Computed values

compound & symmetry & system & lab value & method & remark & workfunction [eV] \\
\hline
TiSi2-type TiGe₂ & - & (010) facet, 10.8 Å film & - & r2SCAN meta-GGA & - & 4.67 \\
cubic Sn & Fm3̄m & (110) facet, 3.4 Å film & Sn (phase not stated): work function = 4.42 eV (relatively uncertain value, contact potential difference) & BLYP & - & 3.79 \\
ordered PbSnSe₂.₅S₀.₅ & - & 2D sheet & - & SCAN & doubtful & 6.21 \\
tetragonal Co₂ZrSi₂ & I4/mmm & (100) facet, 9.3 Å film & - & DFT (PBEsol) & - & 4.60 \\
KCoMnAs2 & I-4m2 & (100) surface, 7.6 Å film & - & PW91 & - & 3.58 \\
monoclinic MnFe₆ & C2/m & (100) facet, 8.7 Å film & - & r2SCAN meta-GGA & - & 4.23 \\
hexagonal CeNiAs & P6₃/mmc & (112̄0) facet, 8.1 Å film & - & DFT (PBEsol) & - & 3.48 \\
beta-ZrSi & - & (110) facet, 3.5 Å film & - & DFT (PBEsol) & - & 3.15 \\
LuLaTe₆ & - & 2D sheet, under +2.4% of biaxial strain in its plane & - & DFT (PBEsol) & - & 5.11 \\
trigonal TaNb₂C₃ & P3̄m1 & (101̄0) facet, 8.2 Å film & - & DFT (PBE) & - & 4.13 \\
corundum-type Ti2O3 & R-3c & (0001) surface, 7.0 Å film & Ti2O3 (R-3c): work function = 3.9 eV (single crystal, (10-12) face, UHV cleaved) & revPBE & - & 2.91 \\
rhombohedral VSiC₂ & R3m & (112̄0) facet, 7.7 Å film & - & DFT (PBEsol) & - & 4.52 \\
Mn2Fe2Co & C2/m & (100) surface, 17.2 Å film & - & RPBE & - & 3.50 \\
rhombohedral Si₂CGe & R3m & (112̄0) facet, 6.9 Å film & - & DFT (PBE) & - & 4.46 \\
CoFe & P21/m & (010) surface, 9.9 Å film & - & DFT (PBEsol) & - & 4.98 \\
HfZrSi2 & - & (100) film, about 11 Å thick (on the ordered crystal's own axes), with Nb for the outermost Zr & - & DFT (PBE) & - & 4.04 \\
monoclinic Ru₂Ir & C2/m & (001) facet, 6.2 Å film & - & DFT (PBE) & - & 5.01 \\
Sb2STe2 & R3m & sheet, 3 layers & Sb2STe2 (R-3m): work function = 5 eV (single crystal, (0001) face, two-photon photoemission) & r2SCAN+rVV10 & doubtful & 5.80 \\
bcc Sr & - & (311) facet, 9.4 Å film & Sr (fcc, Fm-3m): work function = 2.59 eV & AM05 & - & 0.91 \\
Bi2InSbTe6 & - & neutral Bi vacancy (site 2 of 2) in a sheet, 20-atom cell & - & DFT (PBEsol) & doubtful & 5.31 \\
tetragonal LaC2 & I4/mmm & (001) surface, 9.8 Å film & - & DFT (PBEsol) & - & 4.21 \\
tetragonal LiSc₂Ga₂ & P4/mbm & (100) facet, 6.9 Å film & - & DFT (PBE) & - & 3.40 \\
monoclinic VSn₂PtS₈ & P2 & 2D sheet, 2 layers & - & vdW-DF2 & doubtful: the cells may differ in a second way, such as a distortion that only some of them made, so their differences needn't come from the stated change & 6.19 \\
hexagonal Au₂AgSn & P6̄m2 & (112̄0) facet, 6.2 Å film & - & DFT-LDA & - & 4.75 \\
CoCuAl₂ & - & (110) thin film, about 10 Å thick, with In for the outermost Al & - & DFT (PBEsol) & - & 4.28 \\
gray As & R3̄m & 2D sheet, 3 layers & As (R-3m): work function = 3.75 eV (flagged relatively uncertain, photoemission) & r2SCAN+D3(BJ) & doubtful & 4.27 \\
CuO & - & (101) film, about 8 Å thick & - & r2SCAN meta-GGA & doubtful: the cells may be in different spin or electronic states, so their differences needn't come from the stated change & 5.45 \\
tetragonal SrMgScCd & P4mm & (110) facet, 7.8 Å film & - & DFT-LDA & - & 3.29 \\
tetragonal ordered MgSn₀.₅Si₀.₅N₂ & I4̄ & (100) facet, 7.1 Å film & - & DFT (PBEsol) & - & 5.42 \\
rhombohedral PdPtTe₂ & R3m & (112̄0) facet, 6.0 Å film & - & DFT (PBEsol) & - & 4.86 \\
tetragonal WTiO₄ & I4̄m2 & (100) facet, 5.8 Å film & - & DFT (PBEsol) & - & 4.17 \\
orthorhombic TiVGe₂Si₂ & F222 & (110) facet, 10.3 Å film & - & DFT-LDA & - & 4.37 \\